MoNiP (space group P-62m) by r2SCAN => V/N 12.1 A^3/atom [experiment: volume 12.24 Å³/atom (diffraction)]
Fm3̄m SrO(100)/P4/mbm RbAlF₄(001) interface by r2SCAN+rVV10 => work per unit area to separate the interface into two free surfaces 0.283 J/m2, minimum distance across the interface d_min 2.80 angstrom, interface dipole (ID) 0.817 eV
Imma SiB₃(010)/I4̄2d CuGaTe₂(110) interface by r2SCAN+rVV10 => work per unit area to separate the interface into two free surfaces 2.10 J/m2, minimum distance across the interface d_min 2.06 angstrom, interface dipole (ID) 1.07 eV
Fm3̄m CaO(100)/Cmc2₁ BaMgF₄(010) by r2SCAN+rVV10 with HSE06 band edges => valence band offset of CaO with respect to BaMgF₄ 4.47 eV, conduction band offset of CaO with respect to BaMgF₄ 0.321 eV
InGaAl₂O₆ (indium gallium aluminum oxide) (space group C2/c) by G0W0 with the Bethe-Salpeter equation (from r2SCAN) => calculated optical gap E_opt from G_0W_0 plus the Bethe-Salpeter equation 4.18 eV, lowest direct exciton energy (G0W0+BSE) 4.18 eV, calculated exciton binding energy included in the optical gap 0.36 eV
F-43m GaP(100) on I41/amd TiO2(112) by r2SCAN+rVV10 => work per unit area to separate the interface into two free surfaces 1.43 J/m2, minimum distance across the interface d_min 1.94 angstrom, interface dipole (ID) 0.515 eV
Fe₃CoB₄ (iron cobalt boride) (space group Pm) by r2SCAN => density 7.03 g/cm^3, energy relative to the most stable decomposition products 30 meV/atom, cohesive energy 5.68 eV per atom, D(E_F) 0.41 per eV per atom
Fm3̄m Co₂FeAl(111)/P6₃/mmc MoSe₂(0001) interface by r2SCAN+rVV10 => minimum distance across the interface d_min 2.37 angstrom, interface dipole (ID) -0.466 eV
Pnma Bi2S3(100) on I-42d CuInS2(110) by r2SCAN+rVV10 with HSE06 band edges => valence band offset of Bi₂S₃ with respect to CuInS₂ -0.982 eV, conduction band offset of Bi₂S₃ with respect to CuInS₂ -0.544 eV
Fe₅Ni₆Ge (iron nickel germanide) (space group Immm) by r2SCAN => net spin moment 1.50 μ_B/atom
Pm3̄m ScPt₃(111) contact on Fm3̄m Xe(111) by r2SCAN+rVV10 with HSE06 band edges (remark: this method failed a lab check: a barrier's change between two metals on one substrate) => Φ_Bn 2.95 eV, Φ_Bp 4.02 eV
TaN-terminated ε-Fe2N-structured Ta₂N(112̄1) with a Sb(0001) overlayer by r2SCAN+rVV10 => reversible work per unit area to separate the interface into two free surfaces 1.56 J/m2, interfacial separation 2.24 angstrom
I4₁/a BaMoO₄(112)/P4̄3m Cu₃VS₄(100) interface by r2SCAN+rVV10 => minimum distance across the interface d_min 1.96 angstrom
R3̄m GeSb₂Te₄(0001)/R3̄m Sb₂Te₃(0001) interface by r2SCAN+rVV10 => work per unit area to separate the interface into two free surfaces 0.340 J/m2, minimum distance across the interface d_min 3.87 angstrom, interface dipole (ID) -0.00203 eV
YOI on WSe2 by HSE06 with r2SCAN's spin-orbit shift => calculated band gap of WSe₂ 1.72 eV, calculated band gap of YOI 4.44 eV
R3̄m Cs₂O(101̄4)/Pm3̄m CsPbBr₃(100) by r2SCAN+rVV10 with HSE06 band edges => valence band offset of Cs₂O with respect to CsPbBr₃ 0.417 eV, conduction band offset of Cs₂O with respect to CsPbBr₃ 1.66 eV
Fm3̄m LaS(100)/P4/mmm MnIr(110) interface by r2SCAN+rVV10 => work per unit area to separate the interface into two free surfaces 2.22 J/m2, minimum distance across the interface d_min 2.56 angstrom, contact potential -2.81 eV
R-3m Y2C(0001) on Ibam SiSe2(010) by r2SCAN+rVV10 => minimum distance across the interface d_min 2.83 angstrom, interface dipole (ID) -0.332 eV
R3̄m CaCN₂(011̄2)/Pna2₁ MgSiN₂(010) interface by r2SCAN+rVV10 => work per unit area to separate the interface into two free surfaces 0.841 J/m2, minimum distance across the interface d_min 2.09 angstrom, interface dipole (ID) -0.348 eV
P6/mmm TaB₂(101̄1)/C2/c Ba₂ZnO₃(001) interface by r2SCAN+rVV10 (remark: this method failed a lab check: work of separation) => work per unit area to separate the interface into two free surfaces 1.17 J/m2
bismite-structured Bi₂O₃(1̄01) with an Ag(111) overlayer by r2SCAN+rVV10 with HSE06 band edges => Φ_Bn 1.55 eV
F4̄3m SiGe(110)/F4̄3m TiPtSn(110) by r2SCAN+rVV10 with HSE06 band edges => valence band offset of SiGe with respect to TiPtSn 0.444 eV, conduction band offset of SiGe with respect to TiPtSn 0.246 eV
a-HfO₂ with a Sr₃Ru metal gate by r2SCAN with HSE06 band edges (remark: a learned potential made the glass; doubtful) => Φ_Bp 4.66 eV
BaSnO₃–SrHfO₃ heterointerface on a (001) SrHfO₃ substrate by a dielectric-dependent hybrid+SOC (remark: this method failed a lab check: barrier for electrons) => conduction band offset of SrHfO₃ with respect to BaSnO₃ 3.25 eV